Computed values

Sr₄SbTe₂Cl (I4/mmm), (100) surface plane, 13.0 Å film
functional: PBEsol+D3(BJ)
remark: doubtful: it includes the strain energy of another functional's geometry
surface energy: 0.6 J/m2

BiInS₃ (Pnma)
functional: HSE06
lattice constant a: 9.436 Å
lattice constant b: 3.925 Å
lattice constant c: 13.32 Å
density: 5.654 g/cm³
mean distance to the nearest neighbour: 2.582 Å
shortest distance between two atoms: 2.551 Å
measured: BiInS3 (Pnma): a = 9.927, b = 3.889, c = 13.222 Å (film, 500 nm, X-ray diffraction, on the paper's own axes)

Ni6SiS2 (I4mm)
functional: r2SCAN
volume: 12 Å³/atom

RuNi₄Si₁₀ (C2/m), Co_Ni defect (site 2 of 2), 1 in 12
functional: PBEsol
density of states within about 0.4 eV of the Fermi level: 0.262 states/eV per atom